| Formula | Symmetry | Case | Functional | Remark | Theoretical E_gap [eV] | lab value |
|---|---|---|---|---|---|---|
| Zr₂PtCo₃Si₂Ge₂ | Pmm2 | superlattice period 1 + 1 | MS0 | - | 0.00 | - |
| PdAg₂Au₂ | Pmmn | superlattice period 2 + 2 | HSE06 | - | 0.00 | - |
| Hf2OsIn3 | P63/mmc | - | HSE06 | - | 0.00 | - |
| Ni4Au | Immm | - | HSE06 | - | 0.00 | - |
| B19 TiAu | Pmma | - | HSE06 | - | 0.00 | - |
| MoAs2 | Cmc21 | - | OFR2 | - | 0.00 | MoAs2 (C2/m): band gap = 0 eV (a metal, no gap) |
| Cs₂MnCdBr₆ | P-6m2 | superlattice period 2 + 2 | HSE06 | not the ground state | 3.86 | - |
| lithium niobite (LiNbO₂) | - | - | PBEsol | - | 1.66 | - |
| δ′-niobium mononitride | P6₃/mmc | - | WC | - | 0.00 | NbN (phase not stated): band gap = 0 eV (a metal, no gap) |
| InGaAs₂ | P3m1 | superlattice period 1 + 1 | HSE06 | - | 0.39 | Ga0.5In0.5As (alloy): band gap = 0.8 eV (polycrystal, 100 K, direct, n = 5e16 to 2.5e18 cm-3, photoconductivity) |
| RbKCdO2 | I4mm | - | HSE06 | - | 2.99 | - |
| BaCaCuZn₄Ge₃ | Pmm2 | superlattice period 1 + 1 | LDA | - | 0.00 | - |
| AuO | C2/m | - | sX-LDA | - | 0.72 | - |
| cubic perovskite BZO | - | - | HSE06 | - | 4.71 | band gap = 5.1 eV (powder, UV-vis diffuse reflectance) |
| CsCl-type MnRh | - | - | PBEsol+DMFT | - | 0.00 | - |
| In2NbVO8 | Amm2 | 1 + 1 superlattice | r²SCAN | - | 3.59 | - |
| ZnHg₂TeSe₂ | Cmc2₁ | - | HSE06 | - | 0.62 | - |
| Ce₂AgAuGe₂ | P3m1 | superlattice period 1 + 1 | HSE06 | - | 0.00 | - |
| MgYCuAs₂ | P3m1 | - | HSE06 | - | 0.85 | - |
| TiW | Pm-3m | - | HSE06 | - | 0.00 | - |
| BaPtSnGe₂ | I4mm | - | PBEsol | - | 0.00 | - |
| Sc₄Mn₂Fe₂Si₃Ge | Pm | superlattice period 2 + 2 | PBEsol+DMFT | - | 0.00 | - |
| Ag₂AlGaS₄ | P3m1 | superlattice period 2 + 2 | HSE06 | - | 1.88 | - |
| Fe₂CuCo₂NiCd₂ | P-4m2 | - | r²SCAN | - | 0.00 | - |
| Sr₄GeSi₃ | Pmm2 | - | HSE06 | - | 0.00 | - |
| Cr₄BC | P4/nbm | superlattice period 1 + 1 | HSE12 | - | 0.00 | - |
| Cd4SeTe3 | P3m1 | - | PBEsol | - | 0.34 | - |
| CsRb₂Au₃As₂ | R-3m | - | PBEsol+D3 | - | 1.20 | - |
| MgGa₂Se₄ (magnesium gallium selenide) | P-42m | - | TM | - | 1.52 | MgGa2Se4 (defect chalcopyrite-like, tetragonal, I-4): band gap = 2.96 eV (powder, 300 K, UV-Vis-NIR diffuse reflectance) |
| Ti₂Co₂SiGe | Pmc2₁ | superlattice period 4 + 4 | optPBE-vdW | - | 0.00 | - |
| HfSSe | - | nanosheet, bilayer, parallel stacking, Se over Hf | PBE0@PBE | - | 2.20 | - |
| TaNi₂Al | Fm-3m | - | r²SCAN | - | 0.00 | band gap = 0 eV (Heusler, a metal, no gap) |